| compound | symmetry | system | measured | theory | remark | top zone-centre optical mode [cm^-1] |
|---|---|---|---|---|---|---|
| Sr2SiGeO6 | P21 | on the lattice of Ba2SiGeO6 | - | GGA-PBEsol | without LO-TO splitting | 979 |
| ScCsS₂O₈ | P3̄m1 | at the lattice parameters of RbScS₂O₈ | - | LDA | without LO-TO splitting | 1308 |
| ordered Hf₀.₅Ti₀.₅PdW | Imm2 | uniaxial strain ε = +0.75% along [010] | - | PET-OMat-S (machine-learned potential) | without LO-TO splitting | 278 |
| HgHfPd intermetallic | P4/nmm | - | - | r²SCAN | without LO-TO splitting | 170 |
| W₂CoIr₃ intermetallic | R3̄m | at the lattice parameters of Nb₂CoIr₃ | - | GGA-PBEsol | without LO-TO splitting | 348 |
| rubidium mercury selenide (Rb₂HgSe) | Fm3̄m | - | - | SevenNet-0 (machine-learned potential) | without LO-TO splitting | 76 |
| PtPbSbO6 | P312 | - | - | HSE | without LO-TO splitting | 639 |
| nickel(IV) oxide | P6₃mc | - | - | r2SCAN+D3(BJ) | without LO-TO splitting | 694 |
| Ge3Si | Pmma | +3% biaxial strain in the (010) plane | - | PET-MAD-S 1.6 (machine-learned potential) | without LO-TO splitting | 379 |
| ordered In₀.₅Ga₀.₅As₀.₅P₀.₅ | P4̄m2 | uniaxial strain ε = +1.5% along [001] | - | HISS | without LO-TO splitting | 367 |
| SrCaAl2 | Amm2 | - | - | GGA-PBEsol | without LO-TO splitting | 304 |
| Zn₃Mg₃S₂Te₃Se | Cm | uniaxial strain ε = +2% along [010] | - | GGA-PBEsol | without LO-TO splitting | 322 |
| TaPt₅ intermetallic | C2/m | under biaxial strain of +3% in the (001) plane | - | GGA-PBEsol | without LO-TO splitting | 182 |
| PbGe₄C | P3m1 | - | - | LDA | without LO-TO splitting | 634 |
| tetragonal hafnium dioxide | - | under biaxial strain of -3% in the (110) plane | unstrained HfO2 (monoclinic, P21/c): highest zone-centre phonon 774 cm⁻¹ (highest Raman-active mode, Raman spectroscopy) | GGA-PBEsol | without LO-TO splitting | 714 |
| LaAlSn intermetallic | P6̄m2 | - | - | PET-OMat-S (machine-learned potential) | without LO-TO splitting | 302 |
| MgZrCuZn | F-43m | - | - | HSE | without LO-TO splitting | 263 |
| SbRhF₆ | R3̄ | - | - | GGA-PBEsol | without LO-TO splitting | 516 |
| zinc scandium hafnium oxide (ZnSc₂HfO₆) | R3̄ | - | - | GGA-PBEsol | without LO-TO splitting | 649 |
| ordered In₀.₂₅Ga₀.₇₅P₀.₅Sb₀.₅ | Pm | uniaxial strain ε = -1.5% along [100] | - | HSE | without LO-TO splitting | 345 |
| InGa2AlO6 | R-3 | - | - | r2SCAN+D3(BJ)-ATM | without LO-TO splitting | 706 |
| MgZrIrGa intermetallic | F4̄3m | - | - | GGA-PBEsol | without LO-TO splitting | 314 |
| B2 MnNi | Pm3̄m | uniaxial strain ε = +1.5% along [111] | - | r²SCAN | without LO-TO splitting | 263 |
| InAl4NAs4 | R3m | - | - | GFN1-xTB (tight binding) | without LO-TO splitting | 567 |
| ordered Pt₃Si₀.₅Ge₁.₅ | C2/m | - | - | PET-OMAD-S (machine-learned potential) | without LO-TO splitting | 277 |
| CsCl-type RhIn | Pm-3m | -3% biaxial strain in the (001) plane, other dimensions held | - | BEEF-vdW | without LO-TO splitting | 195 |
| hafnium disulphide | I4/m | - | HfS2 (1T, P-3m1): highest zone-centre phonon 337.4 cm⁻¹ (single crystal, 300 K, Raman scattering) | GGA-PBEsol | without LO-TO splitting | 394 |
| ordered Hg₀.₄Zn₀.₆S₀.₂Se₀.₈ | R3m | - | - | Stillinger-Weber (force field) | without LO-TO splitting | 408 |
| Y₂H₂SeS₃ | Pm | uniaxial strain ε = -0.75% along [010] | - | PET-OMat-S+D3(BJ) (machine-learned potential) | without LO-TO splitting | 2569 |
| InNa₃I₂Cl₄ | P1̄ | under biaxial strain of +3% in the (001) plane | - | PET-OMAD-S+D3(BJ) (machine-learned potential) | without LO-TO splitting | 228 |
| Pt₂ZrS₂Se₄ | P3m1 | applied [112̄0]–[11̄00] shear of +3% | - | rVV10 | without LO-TO splitting | 299 |
| alpha-Ti | P63/mmc | -2.4% biaxial strain in the (10-10) plane | - | PET-MAD-S 1.6 (machine-learned potential) | without LO-TO splitting | 203 |